DFT results

hexagonal Au3 Ba1 Li2 (P6/mmm, hexagonal); r²SCAN+rVV10; volume 20.4 Å³ per atom
Sc3O3(AsO4) (R3m); HSE06; theoretical band gap 6.32 eV
TiV3C2As2 (P3m1), (01-12) surface; r2SCAN; surface energy 1.94 J/m²
orthorhombic B4 Dy1 W1 (Pbam, orthorhombic); r²SCAN+rVV10; energy of formation -0.67 eV per atom
monoclinic Ge2 O6 Si1 (C2/c, monoclinic); HSE06; theoretical least direct gap 6.12 eV
Heusler Co2FeGa, vacancy: Co; two-component LDA; share of the positron within 2 Å of the missing Co 83 %
tetragonal Co1 Pd1 Zr4(101) surface (I422, tetragonal); r2SCAN; surface energy 1.77 J/m²
tetragonal Ge1 Mg1 O6 Te1(100) surface (P4_2nm, tetragonal); r2SCAN; ionization potential 8.24 eV
orthorhombic Al1 C2 V5(015) surface (Immm, orthorhombic); r2SCAN; work function 3.75 eV
YMg2 Laves phase; r2SCAN; energy of formation -0.11 eV per atom [measured: formation enthalpy = -0.1472 eV/atom (calorimetry)]
rhombohedral Cd4 Hg1 S5(11-20) surface (R3m, rhombohedral); band alignment in G0W0 (on r²SCAN's bands); ionisation energy by G0W0 6.91 eV; electron affinity by G0W0 at the most stable face 5.29 eV
Pd8Au2Al (C2/m), (100) surface; r2SCAN; work function 4.96 eV
orthorhombic As1 Ca3 P2 Pd2(001) surface (Cmcm, orthorhombic); RPBE (remark: on the CaPd side of (001), next to Pd); transition-state energy for splitting H2 in RPBE -0.01 eV
InS (Pnnm); r2SCAN; density 4.90 g/cm³; energy above competing phases -37 meV/atom; cohesive energy 3.37 eV/atom [measured: density = 5.18 g/cm³]
tetragonal Cu4 Ni15 Ta1 (P4/mmm, tetragonal); r2SCAN; density 9.96 g/cm³; energy above competing phases 44 meV/atom; cohesive energy 4.69 eV/atom; states at Fermi level 0.73 per eV per atom
tetragonal Ag1 Al1 Te4 Zn2 (I-4, tetragonal); G0W0@r²SCAN; theoretical band gap by G0W0 2.13 eV
monoclinic Ce1 Mn1 O6 Sr2 (P2_1/c, monoclinic); r2SCAN; net moment 0.00 μB per atom
rhombohedral La2 Te1(10-14) surface (R-3m, rhombohedral); r²SCAN+rVV10; work function 2.98 eV
orthorhombic Cs1 O6 Ta1 W1 (Imma, orthorhombic); r2SCAN; electronic permittivity by r2SCAN 4.85
tetragonal C5 Hf4 Ti1 (I4/m, tetragonal); r2SCAN; bulk modulus 246 GPa
orthorhombic Co7 Ni3 (Amm2, orthorhombic); r²SCAN, from the Fermi surface; mean plasma frequency 6.58 eV
trigonal Ba1 Mn1 O6 Te1 (P312, trigonal); r2SCAN; energy of formation -2.03 eV per atom
tetragonal Sn3 Sr5 (I4/mcm, tetragonal); r2SCAN; bulk modulus 29 GPa
orthorhombic La3 Pt1 Si3 (Imm2, orthorhombic); r²SCAN+rVV10; shear modulus 34 GPa; Young's modulus 90 GPa